Calculated properties

When AlTi3B (#221) is calculated with r²SCAN (remark: without LO-TO splitting), the highest optical phonon frequency at Γ is 712 cm-1.

We ran r²SCAN on BeCs4As2 (#166) (remark: without LO-TO splitting) and found that its highest optical phonon frequency at Γ is 779 cm-1.

When Ag2LaSrP2 (#164) is calculated with PET-MAD-S 1.6 (machine-learned potential) (remark: without LO-TO splitting), the highest optical phonon frequency at Γ is 234 cm-1.

We ran PBEsol on zinc metagermanate (#2) (remark: without LO-TO splitting) and found that its highest optical phonon frequency at Γ is 774 cm-1.

We ran rVV10 on tantalum(IV) sulfide (#166) ((0001) biaxial strain, ε = -2.4%) (remark: without LO-TO splitting) and found that its highest optical phonon frequency at Γ is 368 cm-1. Experimentally, unstrained TaS2 (2H, P63/mmc) has a highest zone-centre phonon of 400 cm⁻¹ (Raman spectroscopy).

We ran GAM on InCoPdSc (#216) (remark: without LO-TO splitting) and found that its highest optical phonon frequency at Γ is 238 cm-1.

When RhCr2 (#227) is calculated with r²SCAN (remark: without LO-TO splitting), the highest optical phonon frequency at Γ is 289 cm-1.

We ran r²SCAN on germanium ditelluride (#43) ((001) biaxial strain, ε = -1.5%) (remark: without LO-TO splitting) and found that its highest optical phonon frequency at Γ is 262 cm-1.

We ran r²SCAN on Ba3ZnN2O (P4/mmm) (remark: without LO-TO splitting) and found that its highest optical phonon frequency at Γ is 650 cm-1.

When AlWO4 (#12) ((010) biaxial strain, ε = +0.5%) is calculated with HSE06 (remark: without LO-TO splitting), the highest optical phonon frequency at Γ is 898 cm-1.

We ran HSE06 on ordered In0.75Al0.25As0.5Sb0.5 (#35) (-0.5% uniaxial strain parallel to [010]) (remark: without LO-TO splitting) and found that its highest optical phonon frequency at Γ is 312 cm-1.

We ran MACE-MPA-0 (machine-learned potential) on ScTiPt4Al2 (P4/mmm) (on the lattice of ScTiNi4Al2) (remark: without LO-TO splitting) and found that its highest optical phonon frequency at Γ is 418 cm-1.

When ringwoodite (magnesium orthosilicate) (-3% uniaxial strain parallel to [111]) is calculated with PBEsol (remark: without LO-TO splitting), the highest optical phonon frequency at Γ is 838 cm-1. In the lab, unstrained Mg2SiO4 (spinel, Fd-3m) shows a highest zone-centre phonon of 837 cm⁻¹ (powder, micro-Raman).

When alpha-oxygen (#12) (under an applied pressure of 4.5 GPa) is calculated with r2SCAN+D3(BJ) (remark: without LO-TO splitting), the highest optical phonon frequency at Γ is 1650 cm-1.

When ordered InP0.2Sb0.8 (#160) ((0001) biaxial strain, ε = -3%) is calculated with MACE-MPA-0 (machine-learned potential) (remark: without LO-TO splitting), the highest optical phonon frequency at Γ is 284 cm-1.

When ZnNa2SiS4 (#82) (keeping the Na2ZnSiSe4 lattice) is calculated with PBEsol (remark: without LO-TO splitting), the highest optical phonon frequency at Γ is 463 cm-1.

We ran MACE-MPA-0 (machine-learned potential) on ordered Sr0.25Ba0.75S (#65) (remark: without LO-TO splitting) and found that its highest optical phonon frequency at Γ is 224 cm-1.

When ZrTiPt2Si2 (P-4m2) (-1.6% biaxial strain in the (100) plane) is calculated with r²SCAN (remark: without LO-TO splitting), the highest optical phonon frequency at Γ is 372 cm-1.

When In2Ru2YC (#123) is calculated with SevenNet-0 (machine-learned potential) (remark: without LO-TO splitting), the highest optical phonon frequency at Γ is 257 cm-1.

We ran PBEsol on molybdenum triselenide (#74) (remark: without LO-TO splitting) and found that its highest optical phonon frequency at Γ is 280 cm-1.

When CuNaS (#129) is calculated with PBEsol (remark: without LO-TO splitting), the highest optical phonon frequency at Γ is 268 cm-1.

When Ga2Rh (#140) is calculated with r²SCAN (remark: doubtful; without LO-TO splitting), the highest optical phonon frequency at Γ is 254 cm-1.

When Y2SbSe (#123) is calculated with MACE-MPA-0 (machine-learned potential) (remark: without LO-TO splitting), the highest optical phonon frequency at Γ is 178 cm-1.

We ran r²SCAN on CdSiGeO5 (#15) (remark: without LO-TO splitting) and found that its highest optical phonon frequency at Γ is 923 cm-1.